Simulation summary

crystal	space group	method	ΔEf [eV per atom]	experiment
Rb2CO3	P2_1/c	rVV10	-1.87	formation enthalpy = -1179 kJ/mol, or -2.037 eV/atom (298 K)
B20 PtAl	P2_13	vdW-DF-cx	-1.04	formation enthalpy = -47.95 kcal/mol (298 K)
Tl4Ta2S11	P-1	DFT-PBEsol	-0.57	-
NdTe2	P4/nmm	optB88-vdW	-1.31	-
kesterite Cu2ZnGeS4	I-4	RPBE	-0.41	-
antifluorite Rb2S	-	DFT-HSE06	-1.08	formation enthalpy = -362 kJ/mol (298 K, thermochemical tables)
cubic Laves phase YRh2	-	PBE+D3	-0.74	formation enthalpy = -196.2 kJ/mol, or -0.6778 eV/atom (powder, direct synthesis calorimetry at 1473 K)
BaV2O5(SeO3)	Pnma	BEEF-vdW	-2.17	-